First-principles data

With r²SCAN, we obtain for monoclinic Ba2CuNiO4 (C2/m) (-2% (001) biaxial strain) (remark: without LO-TO splitting) an ω_max(Γ) of 585 cm^-1.
Calculations on tetragonal Ni2CuAl (P4/mmm) with MACE-MPA-0 (machine-learned potential) (remark: without LO-TO splitting) yield an ω_max(Γ) of 299 cm^-1.
With HSE, we obtain for monoclinic SnZn3TeSe3 (Pm) (remark: without LO-TO splitting) an ω_max(Γ) of 223 cm^-1.
Calculations on cubic NaCaCoH6 (F-43m) with DFT-LDA (remark: without LO-TO splitting) yield an ω_max(Γ) of 1900 cm^-1.
Calculations on trigonal BaNaMg2In2 (P-3m1) with PET-OMat-S (machine-learned potential) (remark: without LO-TO splitting) yield an ω_max(Γ) of 213 cm^-1.
Calculations on wurtzite indium arsenide (uniaxial strain ε = -1.6% along [0001]) with rev-vdW-DF2 (remark: without LO-TO splitting) yield an ω_max(Γ) of 208 cm^-1. As measured, InAs (P63mc) has a highest zone-centre phonon of 217.2 cm⁻¹ (nanostructure, 78 K, Raman scattering).
Calculations on NaFeO6I (P312) with r²SCAN (remark: without LO-TO splitting) yield an ω_max(Γ) of 714 cm^-1.
With rigid-ion Morse (force field), we obtain for orthorhombic Ca2TiO4 (Pbam) (remark: without LO-TO splitting) an ω_max(Γ) of 742 cm^-1.
Calculations on orthorhombic BaO4Br2 (Ccce) with PBEsol+D3(BJ) (remark: doubtful: it relaxed to a cell whose proportions differ from the given one's by over 8%; without LO-TO splitting) yield an ω_max(Γ) of 705 cm^-1.
With GGA-PBEsol, we obtain for rhombohedral Y2SbTe (R3m) (remark: without LO-TO splitting) an ω_max(Γ) of 184 cm^-1.
Calculations on Hf7Ir (I4/mmm) with PET-OMat-S (machine-learned potential) (remark: without LO-TO splitting) yield an ω_max(Γ) of 152 cm^-1.
With GGA-PBEsol, we obtain for TaRh2B4 (Immm) (-0.75% uniaxial strain along [001]) (remark: without LO-TO splitting) an ω_max(Γ) of 769 cm^-1.